Computed values

At the PET-OMAD-S (machine-learned potential) level, zirconium(IV) nitride (Zr3N4) (space group R-3m, No. 166) (remark: without LO-TO splitting) shows a highest Γ-point phonon frequency of 693 cm⁻¹.
At the r²SCAN+D3(BJ) level, V3WS8 (space group P-6m2, No. 187) (remark: without LO-TO splitting) shows a highest Γ-point phonon frequency of 448 cm⁻¹.
At the r²SCAN level, CdCa3O4 (space group Pmmm, No. 47) (-1.5% biaxial strain in the (001) plane) (remark: without LO-TO splitting) shows a highest Γ-point phonon frequency of 470 cm⁻¹.
According to r²SCAN, Al2Ga3N3P2 (space group R3m, No. 160) (remark: without LO-TO splitting) has a highest Γ-point phonon frequency of 730 cm⁻¹.
At the HSE level, ScZrLa2Ge2 (space group Immm, No. 71) (remark: without LO-TO splitting) shows a highest Γ-point phonon frequency of 241 cm⁻¹.
According to GGA-PBEsol, Ga3RhLa (space group I4mm, No. 107) (remark: without LO-TO splitting) has a highest Γ-point phonon frequency of 242 cm⁻¹.
At the PET-OMat-S (machine-learned potential) level, CoCu8 (space group I4/mmm, No. 139) (on the lattice of Cu8Al) (remark: without LO-TO splitting) shows a highest Γ-point phonon frequency of 215 cm⁻¹.
At the GGA-PBEsol level, Mg3PbSe4 (space group Pmmm) (remark: without LO-TO splitting) shows a highest Γ-point phonon frequency of 251 cm⁻¹.
At the GGA-PBEsol level, Co3Cr (space group Pm-3m, No. 221) (remark: without LO-TO splitting) shows a highest Γ-point phonon frequency of 269 cm⁻¹.
According to HSE06+D3(BJ), LaSbS2F2 (space group Pmn2_1, No. 31) (remark: without LO-TO splitting) has a highest Γ-point phonon frequency of 390 cm⁻¹.
According to CHGNet 0.3.0 (machine-learned potential), SmKSe2 (space group R-3m, No. 166) (remark: without LO-TO splitting) has a highest Γ-point phonon frequency of 122 cm⁻¹.
At the WC level, Y2SSe2 (space group Immm) (remark: without LO-TO splitting) shows a highest Γ-point phonon frequency of 268 cm⁻¹.
According to GGA-PBEsol, La2AgMg (space group Amm2) (remark: without LO-TO splitting) has a highest Γ-point phonon frequency of 229 cm⁻¹.
According to PET-OMat-S (machine-learned potential), CrB-type YGe (space group Cmcm, No. 63) (remark: without LO-TO splitting) has a highest Γ-point phonon frequency of 203 cm⁻¹.
According to r²SCAN+rVV10, GeAs2STe3 (space group R3m, No. 160) (on the lattice of GeSb2STe3) (remark: without LO-TO splitting) has a highest Γ-point phonon frequency of 215 cm⁻¹.
According to HSE, ZnCuY2As2O2 (space group P-4m2, No. 115) (+2.4% biaxial strain in the (110) plane, other dimensions held) (remark: without LO-TO splitting) has a highest Γ-point phonon frequency of 526 cm⁻¹.
According to GGA-PBEsol, TaLuSe4 (space group P2/c, No. 13) (-1% uniaxial strain along [010]) (remark: without LO-TO splitting) has a highest Γ-point phonon frequency of 267 cm⁻¹.
At the GGA-PBEsol level, molybdenum phosphide (MoP) (space group P-6m2, No. 187) (-2% biaxial strain in the (11-20) plane) (remark: without LO-TO splitting) shows a highest Γ-point phonon frequency of 429 cm⁻¹. As measured, unstrained MoP (P-6m2) has a highest zone-centre phonon of 409 cm⁻¹ (single crystal, Raman at room temperature).
At the GGA-PBEsol level, AlFe2V (space group Fm-3m, No. 225) (remark: without LO-TO splitting) shows a highest Γ-point phonon frequency of 391 cm⁻¹.
At the rVV10 level, Sc2CF2 MXene (on the lattice of In2CF2) (remark: without LO-TO splitting) shows a highest Γ-point phonon frequency of 496 cm⁻¹.
At the PET-OMat-S (machine-learned potential) level, Pd5NiTa4 (space group Cmmm, No. 65) (remark: without LO-TO splitting) shows a highest Γ-point phonon frequency of 196 cm⁻¹.
According to r²SCAN, ordered In0.5Ga0.5As0.5Sb0.5 (space group Pmm2, No. 25) (-3% uniaxial strain along [100]) (remark: without LO-TO splitting) has a highest Γ-point phonon frequency of 243 cm⁻¹.
According to SevenNet-0 (machine-learned potential), YCoSi (space group P4/nmm) (remark: without LO-TO splitting) has a highest Γ-point phonon frequency of 349 cm⁻¹.
At the r²SCAN level, Zn2PdCa2 (space group Immm, No. 71) (remark: without LO-TO splitting) shows a highest Γ-point phonon frequency of 230 cm⁻¹.